Computed values

Within PET-OMat-S (machine-learned potential), MnCr₃O₈ (Cm, No. 8) is found to have a volume of 11.5 A^3/atom. W2IrRh5 (Amm2) was studied in PBEsol, where its volume equals 13.9 A^3/atom. stannite HgCu₂GeS₄ (I4̄2m, No. 121) was studied in PET-OMat-S (machine-learned potential), where its volume equals 20.4 A^3/atom. Measurements on HgCu2GeS4 (I-42m) find a volume of 19.84 Å³/atom (diffraction). Within r2SCAN, BiAu₄In₂Sb (Pmm2, No. 25) is found to have a volume of 23.6 A^3/atom. Within SevenNet-l3i5 (machine-learned potential), Ni₆Sc₂Si (C2/m, No. 12) is found to have a volume of 13.1 A^3/atom. Within HSE06, MgGePAs (I2₁2₁2₁, No. 24) is found to have a volume of 23.2 A^3/atom. CsAcTe2 (Cmcm) was studied in MACE-MPA-0 (machine-learned potential), where its volume equals 47.0 A^3/atom. TeO₂ (Fdd2, No. 43) was studied in PBEsol (remark: doubtful: it relaxed to a cell whose proportions differ from the given one's by over 8%), where its volume equals 15.6 A^3/atom. When TeO2 (P41212) is measured, the volume is 14.66 Å³/atom (diffraction). Within r2SCAN, Tl₂HSBr (P2₁/m, No. 11) is found to have a volume of 27.2 A^3/atom. Within PET-OMAD-S (machine-learned potential), SnPdLa (Pnma, No. 62) is found to have a volume of 23.5 A^3/atom. Within PET-MAD-S 1.6 (machine-learned potential), Pb₃GeSi₁₄C₂ (Pm, No. 6) is found to have a volume of 20.8 A^3/atom. Zn₂PdTa (P4/mmm, No. 123) was studied in PBEsol, where its volume equals 14.6 A^3/atom.